## tin(IV) oxide [P3_221], at p = 8 GPa
PBE results
volume: 13.3 Å³/atom
lab value: SnO2 (P42/mnm) at ambient pressure: volume 11.91 Å³/atom (diffraction)

## InAlO3 [R32], -3.6% equibiaxial strain in (10-10)
PBE results
volume: 10.5 Å³/atom

## BST 50/50 [P4/mmm]
LDA results
volume: 11.8 Å³/atom

## Cr4MnFeB4 [P4/m]
PBE results
volume: 8.8 Å³/atom

## Hf4SnGeSi2O16 [P-4m2], +1.5% equibiaxial strain in (001)
PET-OMat-S+D3(BJ) (machine-learned potential) results
volume: 11.9 Å³/atom

## cesium scandium double molybdate [P-3m1]
r2SCAN results
volume: 19.9 Å³/atom

## KFeCl3 [Pnma], +1.5% equibiaxial strain in (010)
PBEsol results
volume: 22.8 Å³/atom
lab value: unstrained KFeCl3 (Pnma): volume 23.71 Å³/atom (diffraction)

## copper(I) gallium oxide [Cmc2_1], +3% equibiaxial strain in (010)
rev-vdW-DF2 results
volume: 12.0 Å³/atom
lab value: unstrained CuGaO2 (R-3m): volume 11.32 Å³/atom (diffraction)

## FePtNi6 [P4/mmm]
PBEsol results
volume: 11.2 Å³/atom

## ZrGeSi [F222]
PBEsol results
volume: 16.9 Å³/atom

## HfSeS [P-3m1], -1.5% equibiaxial strain in (0001)
PBE+D3(BJ) results
volume: 22.3 Å³/atom

## Li2Al2SiGe3O12 [P1], +1.6% [100] uniaxial strain
rigid-ion Morse (force field) results
volume: 10.7 Å³/atom

## NbN [Fm-3m], at 10 GPa
PET-OMat-S (machine-learned potential) results
volume: 10.7 Å³/atom
lab value: NbN (Fm-3m) at ambient pressure: volume 10.50 Å³/atom (diffraction)

## NbVN2 [P-6], -1.5% equibiaxial strain in (0001)
PBEsol results
volume: 9.3 Å³/atom

## rutile HfO2 [P42/mnm]
PBE results
volume: 12.8 Å³/atom
lab value: HfO2 (P21/c): volume 11.53 Å³/atom (diffraction)

## YScInN3 [P3m1]
PBEsol results
volume: 12.6 Å³/atom

## GaAlSb2 [Pmn21]
LDA results
volume: 28.1 Å³/atom

## IrCuF8 [Imm2], -2.25% [100] uniaxial strain
PET-OMat-S+D3(BJ) (machine-learned potential) results
volume: 13.4 Å³/atom

## zinc-blende cadmium(II) sulfide [F-43m]
PET-MAD-S 1.6 (machine-learned potential) results
volume: 25.4 Å³/atom
lab value: volume 24.81 Å³/atom (diffraction)

## potassium hexachlorotitanate(IV) [P2_1/c]
MACE-MPA-0 (machine-learned potential) results
volume: 30.1 Å³/atom
lab value: K2TiCl6 (Fm-3m): volume 26.08 Å³/atom (diffraction)

## gamma-titanium monoaluminide
r2SCAN results
volume: 16.0 Å³/atom

## Ca2BiTaO6 [Pmm2]
revPBE results
volume: 17.8 Å³/atom

## Mn2PI [Cm], -1% [100] uniaxial strain
SevenNet-0 (machine-learned potential) results
remark: doubtful: it relaxed to a cell whose proportions differ from the given one's by over 8%
volume: 21.3 Å³/atom

## zinc metavanadate [C2], at p = 15 GPa
LDA results
volume: 9.5 Å³/atom
lab value: ZnV2O6 (C2) at ambient pressure: volume 11.07 Å³/atom (diffraction)

## antiperovskite Mn3PdN
r2SCAN results
remark: not the ground state; doubtful
volume: 12.8 Å³/atom
lab value: volume 12.60 Å³/atom (diffraction)

## SnGeO3 [C2/m], +0.75% equibiaxial strain in (001)
r²SCAN+D3(BJ) results
volume: 13.7 Å³/atom

## lead scandium tantalum oxide [Pmm2]
PBE results
volume: 14.2 Å³/atom

## Ta2NbN3 [Pmm2], +1% uniaxial strain along [010]
PBEsol results
volume: 11.3 Å³/atom

## Sc3InN4 [I4/mmm]
PET-MAD-S 1.6 (machine-learned potential) results
volume: 11.7 Å³/atom

## TaMoCN [R3m]
MACE-MPA-0 (machine-learned potential) results
volume: 10.8 Å³/atom

## hexagonal-diamond Ge [P63/mmc], -0.75% uniaxial strain along [11-20]
PBEsol results
volume: 22.7 Å³/atom
lab value: unstrained Ge (Fd-3m): volume 22.63 Å³/atom (diffraction)

## SrCaO2 [R-3m]
MACE-MPA-0 (machine-learned potential) results
volume: 15.8 Å³/atom